According to MN12-SX, TaNbI6Br2 [C2] (+0.75% uniaxial strain along [010]) has a calculated band gap E_g of 1.13 eV.
According to GGA-PBEsol, orthorhombic Cu3InO6 [Cmmm, #65] has a calculated band gap E_g of 0.00 eV.
According to PBEsol+DMFT, NdCo2Cd [Pmma] (remark: 4f levels left out) has a calculated band gap E_g of 0.00 eV.
At the rev-vdW-DF2 level, tetragonal Sn5Ge3O8 [P4mm, #99] (P4mm ordering, 17% unlike pairs) shows a calculated band gap E_g of 0.32 eV.
At the DD-r2SCANH level, monoclinic Mg4ZnSeTe4 [Cm, #8] (+2.25% biaxial strain in (001), no Poisson relaxation) shows a calculated band gap E_g of 3.27 eV.
At the OFR2 level, Rh2Zn3Pt3 [C222] shows a calculated band gap E_g of 0.00 eV.
According to HSE, triclinic SrMg2Ti2O7 [P1, #1] has a calculated band gap E_g of 3.76 eV.
At the HSE12s level, orthorhombic NiCuAl [Imma, #74] shows a calculated band gap E_g of 0.00 eV.
According to HSE06+D3, monoclinic Se2S [P21, #4] (-1.2% biaxial strain parallel to (001)) has a calculated band gap E_g of 2.58 eV.
At the mTASK level, trigonal CoAuCuBi3 [P-3m1, #164] (at 3 GPa) shows a calculated band gap E_g of 0.00 eV.
At the r²SCAN level, tetragonal Zn8Sn [I4/mmm, #139] (lattice fixed to that of Cu8Sn) shows a calculated band gap E_g of 0.00 eV.
At the HSE03 level, rhombohedral CdGaPTe [R3m, #160] shows a calculated band gap E_g of 0.00 eV.
At the evGW0@r2SCAN level, trigonal GaBN2 [P3m1, #156] shows a calculated band gap E_g of 5.18 eV.
According to optB88-vdW, monoclinic Ga2SeSTe [Cc, #9] (+4.5% shear deformation between [010] and [001]) has a calculated band gap E_g of 1.79 eV.
According to r²SCAN, rhombohedral MgPb3Se2Te2 [R3m, #160] has a calculated band gap E_g of 0.83 eV.
According to HSE, K4InBrCl4 [Cm] (-2.4% biaxial strain in the (001) plane) has a calculated band gap E_g of 3.98 eV.
At the HSE12s level, monoclinic C10H8Br2Fe [P21, #4] (at 3 GPa) shows a calculated band gap E_g of 5.47 eV.
According to evGW@r2SCAN, orthorhombic digallium pentatelluride (Ga2Te5) [Cmc21, #36] (-0.8% [100] uniaxial strain) has a calculated band gap E_g of 1.58 eV. In experiments on Ga2Te5 (I4/m), the smallest direct gap is 1.36 eV (film, optical absorption corrected for scattering).
At the rVV10 level, monoclinic MnSnSe4 [P2/m, #10] (90° spin-spiral state) shows a calculated band gap E_g of 0.00 eV.
According to GGA-PBEsol, stannite Cu2HgGeS4 (-2% biaxial strain parallel to (110)) (remark: doubtful: the gap is so narrow that the bands may be crossed or inverted) has a calculated band gap E_g of 0.02 eV. As measured, unstrained Cu2HgGeS4 (high-temperature orthorhombic, Pmn21) has a band gap of 1.6 eV.
At the SOGGA11 level, monoclinic SrYLuF8 [C2, #5] shows a calculated band gap E_g of 7.62 eV.
At the GGA-PBEsol level, Ti5Pd2NiSi8 [Pm] (-1% biaxial strain in the (001) plane) shows a calculated band gap E_g of 0.00 eV.
According to HSE, monoclinic Sr5O4Se [C2/m, #12] has a calculated band gap E_g of 2.95 eV.
According to r²SCAN, tetragonal CoRh2Pd2 [I4/mmm, #139] has a calculated band gap E_g of 0.00 eV.